At the AM05 level, CdCuS2 (P3m1) shows a bulk elastic modulus of 66 GPa.
As measured, YTe (Fm-3m) has a bulk modulus of 67 GPa (powder, high-pressure energy-dispersive XRD). At the PET-MAD-S 1.6 (machine-learned potential) level, B1 yttrium monotelluride shows a bulk elastic modulus of 61 GPa.
At the SevenNet-0 (machine-learned potential) level, Cu3NPd (Pm-3m) shows a bulk elastic modulus of 140 GPa.
Experiment gives CsF (Fm-3m) a bulk modulus of 23.89 GPa (NaCl structure, 298 K, from single-crystal elastic constants). At the MACE-MPA-0+D3(BJ) (machine-learned potential) level, rock-salt CsF (Fm-3m) shows a bulk elastic modulus of 24 GPa.
At the LDA level, Ge2Pb3Si (P3m1) shows a bulk elastic modulus of 49 GPa.
According to MACE-MPA-0 (machine-learned potential), TiMoCo2Al4 (Pmm2) has a bulk elastic modulus of 149 GPa.
At the SevenNet-0 (machine-learned potential) level, CoGePt3Si3 (Pm) shows a bulk elastic modulus of 164 GPa.
At the PET-OMat-S (machine-learned potential) level, MnSi2Ti (P2_1) shows a bulk elastic modulus of 138 GPa.
At the PBEsol level, AsBrCaCd (P-6m2) (on the lattice of CaCdAsCl) shows a bulk elastic modulus of 52 GPa.
According to PET-OMat-S (machine-learned potential), Ag4CuNiSn2 (Pm) has a bulk elastic modulus of 82 GPa.
According to GFN1-xTB (tight binding), Sn3Si5 (Cmm2) has a bulk elastic modulus of 73 GPa.
At the SevenNet-l3i5 (machine-learned potential) level, L10 MnPt (remark: not the ground state) shows a bulk elastic modulus of 197 GPa.